HSE06 predicts that RbK2ZrF7 (Cm) has a calculated smallest valence-to-conduction band separation at the same k-point of 8.46 eV and a calculated energy gap including spin-orbit interaction of 8.43 eV.

HSE06 gives AuIn5Te8 (P-42m) a calculated smallest valence-to-conduction band separation at the same k-point of 0.94 eV, a calculated energy gap including spin-orbit interaction of 0.71 eV and a calculated direct gap Eg,dir with spin-orbit coupling included of 0.71 eV. As measured, AuIn5Te8 (alloy, P-42c) has a band gap of 0.77 eV (UV-vis absorption).